Task: estimate the PBE+D3(BJ) result for a neutral Se vacancy in ScSbSeTe2 in No. 160 (35-atom cell).
Answer: mean radial shift ⟨Δr⟩ of the defect's first neighbours (negative if inward) 0.138 Å and maximum host-atom displacement 0.139 Å

Q: What does HSE03 give for a (110)-oriented zinc-blende GaAs surface (4.0 Å film)?
A: The electron affinity is 3.47 eV.
Experiment gives it an electron affinity of 4.07 eV (single crystal, (110) face, photoelectric threshold minus gap).

Task: estimate the revTPSS result for a (110)-oriented TiPtSi surface in No. 216 (10.4 Å film) (remark: doubtful: it includes the strain energy of another functional's geometry).
Answer: surface energy σ 2.26 J/m2

Task: estimate the r2SCAN+rVV10 result for an isolated sheet of SnGeSb4Se4Te4 in No. 8 (1 layer) (remark: doubtful).
Answer: VBM depth below vacuum 5.03 eV

Q: What does DFT-LDA give for a neutral N vacancy in B2NP in No. 156 (36-atom cell, from the pure elements) (remark: doubtful: it includes the strain energy of another functional's geometry)?
A: The formation energy is 3.17 eV.

Task: estimate the PBE+D3 result for a (100)-oriented Sr2Ca2Bi2O surface in No. 44 (9.6 Å film) (remark: doubtful: it includes the strain energy of another functional's geometry).
Answer: surface energy σ 0.94 J/m2

Task: estimate the PBE+D3(BJ) result for a sheet of BiTaS4 in Cm (1 layer).
Answer: ⟨d_NN⟩ 2.491 Å, height difference Δz between the highest and lowest atoms 3.257 Å, unit-cell edge length a 3.503 Å and b 6.545 Å

Task: estimate the MACE-MPA-0+D3(BJ) (machine-learned potential) result for an isolated sheet of Bi2Sb2STe5 in No. 6 (1 layer).
Answer: formation energy from the elements -0.13 eV atom⁻¹

Q: What does HSEsol give for a neutral Cl antisite on the As site in Ca2AsCl in No. 156 (under +1.5% of biaxial strain in the (0001) plane (on the ordered crystal's own axes), 36-atom cell)?
A: The theoretical electronic gap between occupied and empty levels is 0.682 eV and the max. atomic spin moment m_s is 0.000 Bohr magnetons.

Q: What does PBE+D3(BJ) give for a sheet of HfSSe in P2/m (1 layer)?
A: The formation energy from the elements is -1.42 eV atom⁻¹.

Task: estimate the GGA-PBE result for a (100)-oriented Ti2CSi surface in No. 11 (14.0 Å film).
Answer: work function Φ 3.53 eV

Task: estimate the GGA-PBE result for Ti4C3 in No. 166.
Answer: unit-cell edge length a 3.544 Å and c-axis lattice parameter 24.53 Å

Q: What does r²SCAN give for a neutral C vacancy in ordered Hf0.5Zr0.5C in No. 166 (28-atom cell, from the pure elements)?
A: The formation energy is 1.53 eV.

Q: What does GGA-PBE give for a (111)-oriented GdPt3 surface in No. 221 (9.4 Å film)?
A: The DOS near E_F (about ±0.2 eV) is 0.909 states/eV per atom, the degree of spin polarisation around E_F is -0.59 % and the max. atomic spin moment m_s is 6.948 Bohr magnetons.

Task: estimate the PBE0 result for a Zn-on-Hg substitution (next to 1 Se and 3 Te) in ordered HgSe0.5Te0.5 in No. 160 (1 in 14).
Answer: theoretical largest spacing between adjacent energy levels near the Fermi level 1.020 eV and theoretical electronic gap between occupied and empty levels 1.020 eV

Q: What does GGA-PBEsol give for an isolated sheet of HfS2?
A: The VBM depth below vacuum is 6.41 eV.

Q: What does GGA-PBEsol give for MgInAlO4 in No. 160?
A: The Debye temperature Θ_D from the average sound velocity is 553.5 K.

Task: estimate the GGA-PBEsol result for a (11-20)-oriented EuGe2-type CaSi2 surface in No. 164 (5.8 Å film).
Answer: work function Φ 4.08 eV

Task: estimate the r²SCAN result for a (100)-oriented γ-P3N5 surface (3.9 Å film) (remark: doubtful: the gap is so narrow that the bands may be crossed or inverted).
Answer: theoretical band gap 0.14 eV
Experiment gives P3N5 (amorphous) an optical gap of 5.1 eV (film, approximate value).

Q: What does GGA-PBE give for LaY3Al4O12 in No. 229?
A: The harmonic average of the effective mass of holes over crystal directions is 0.783 m₀.

Q: What does GGA-PBE give for an isolated sheet of ordered W0.5Mo0.5O3 in No. 6 (2 layers) (remark: doubtful)?
A: The VBM depth below vacuum is 8.69 eV.

Q: What does HSE03 give for SrRuO3 in No. 62?
A: The magnetic moment is 0.40 μB/atom.
When it is measured, the saturation moment per atom is 0.28 μB (orthorhombic distorted perovskite (GdFeO3 type), high-field magnetization).

Task: estimate the GGA-PBEsol result for HfGeO4 in No. 65.
Answer: average volume per atom 11.1 Å³ per atom
In experiments on HfGeO4 (I41/a), the volume is 10.34 Å³/atom (diffraction).

Task: estimate the r²SCAN result for a (11-20)-oriented In3PAs2 surface in No. 156 (8.5 Å film).
Answer: electron affinity 3.90 eV

Task: estimate the GGA-PBEsol result for the (001) surface of RhCo in C2/m (3.9 Å film).
Answer: work function Φ 4.95 eV

Q: What does GGA-PBEsol give for RuIrSi4 in No. 166?
A: The unit-cell edge length a is 3.829 Å, the c-axis lattice parameter is 21.26 Å, the theoretical density is 7.486 g/cm³, the ⟨d_NN⟩ is 2.456 Å and the closest atom–atom distance is 2.451 Å.

Q: What does SevenNet-0 (machine-learned potential) give for a neutral F vacancy in CaF2 in Fm-3m (48-atom cell, F-rich)?
A: The formation energy is 6.09 eV.

Task: estimate the PBE+D3(BJ) result for SnNbVS6 in No. 8.
Answer: unit-cell edge length a 12.76 Å, b 3.406 Å and c-axis lattice parameter 8.215 Å

Task: estimate the DFT-LDA result for hcp Ag in No. 194.
Answer: DOS near E_F (about ±0.2 eV) 0.288 states/eV per atom and mean Fermi velocity ⟨v_F⟩ 13.03 10⁵ m/s

Task: estimate the PBE+D3(BJ) result for a neutral S vacancy (site 3 of 7) in W2Mo2S7Se in Pm (24-atom cell).
Answer: mean radial shift ⟨Δr⟩ of the defect's first neighbours (negative if inward) -0.029 Å and maximum host-atom displacement 0.054 Å

Task: estimate the DFT-LDA result for C11b Cr2Al.
Answer: DOS near E_F (about ±0.4 eV) 0.798 states/eV per atom

Q: What does PBE+D3(BJ) give for ordered SnSe0.75S1.25 in No. 8?
A: The unit-cell edge length a is 12.90 Å, the b is 7.456 Å, the c-axis lattice parameter is 5.889 Å, the theoretical density is 5.114 g/cm³, the ⟨d_NN⟩ is 2.620 Å and the ∠(a, c) of the conventional cell is 90.33 °.